Ga2Cu2Se3S (C2) / DFT (PBEsol) / formation energy: -0.50 eV/atom
LiC (Immm) / RPA@r2SCAN / formation energy: -0.16 eV/atom [expt.: formation enthalpy = -59.4 kJ/mol for Li2C2 (give or take 0.022, at 298 K, from the heat of hydrolysis)]
Mg2ScNbO6 (C2/m) / MACE-MPA-0 (machine-learned potential) / formation energy: -2.95 eV/atom
Al2W (Cmcm) / MS-B86bl / formation energy: -0.08 eV/atom
W2HfTiN4 (Pmm2) / DFT (LDA) (remark: doubtful: it includes the strain energy of another functional's geometry) / formation energy: -1.56 eV/atom
Al3CuCo2 (Cmmm) / hybrid DFT (HSE06) / formation energy: -0.31 eV/atom
LaCd4Ba (F-43m) / DFT (PBEsol) / formation energy: -0.29 eV/atom
Co3Mn3Zr3Si2Ge (Imm2) / r2SCAN+rVV10 (remark: doubtful: it includes the strain energy of another functional's geometry) / formation energy: -0.30 eV/atom
AlGa2Co3 (P4/mmm) / BEEF-vdW / formation energy: -0.37 eV/atom
ordered AgBr1.5Cl0.5 (Pm) / HSE06+D3(BJ) / formation energy: -0.35 eV/atom
Mo3TiC2N2 (I4/mmm) / DFT (r2SCAN) / formation energy: -0.44 eV/atom
Au2BaGeSe4 (I222) / DFT (r2SCAN) / formation energy: -0.80 eV/atom
Cd3Lu2Y (P-3m1) / DFT (PBEsol) / formation energy: -0.33 eV/atom
CuNa2KO2 (I4/mmm) / AM05 / formation energy: -1.10 eV/atom
Ag3Sb11 (Cm) / TM / formation energy: 0.19 eV/atom
Pb3Sb2S4Te2 (R-3m) / PET-MAD-S 1.6 (machine-learned potential) (remark: doubtful: it includes the strain energy of another functional's geometry) / formation energy: -0.47 eV/atom
Co3TaS4 (P-43m) / BEEF-vdW (remark: not the ground state) / formation energy: -0.48 eV/atom
CdSe (P3_221) / DFT (r2SCAN) (remark: doubtful: it includes the strain energy of another functional's geometry) / formation energy: -0.66 eV/atom [expt.: CdSe (α (hexagonal), P63mc): formation enthalpy = -136 kJ/mol (298 K)]
CdBeMg2S4 (R3m) / PET-OMat-S (machine-learned potential) / formation energy: -1.05 eV/atom
NbTe (P-6m2) / DFT (r2SCAN) / formation energy: -0.20 eV/atom
Ga4N3P (I-42m) / DFT (PBEsol) / formation energy: -0.41 eV/atom
GaN (P6_3/mmc) / RPA@r2SCAN / formation energy: -0.01 eV/atom [expt.: GaN (P63mc): formation enthalpy = -160 kJ/mol (298 K, thermochemical tables)]
ordered PbS0.8Se0.2 (I4/mmm) / r2SCAN+rVV10 / formation energy: -0.72 eV/atom
Cu3Au-type Ir3Ti / BEEF-vdW / formation energy: -0.71 eV/atom
Sc2Zr2O7 (Fd-3m) / optB88-vdW (remark: doubtful: it includes the strain energy of another functional's geometry) / formation energy: -3.41 eV/atom
InNi2Y (P6_3/mmc) / SevenNet-0 (machine-learned potential) / formation energy: -0.43 eV/atom
TlInS (Cmcm) / r2SCAN+SOC (remark: doubtful: it includes the strain energy of another functional's geometry) / formation energy: -0.41 eV/atom
Al2LiSc3 (P4/mmm) / hybrid DFT (HSE06) / formation energy: -0.31 eV/atom
Ta3Ir (Pm-3n) / r2SCAN-L / formation energy: -0.48 eV/atom
Al2AgTe3I (Cm) / DFT (PBEsol) / formation energy: -0.41 eV/atom
Al5N2As3 (Imm2) / DFT (PBEsol) / formation energy: -0.61 eV/atom
MgZnIn4O8 (F-43m) / DFT (r2SCAN) / formation energy: -1.94 eV/atom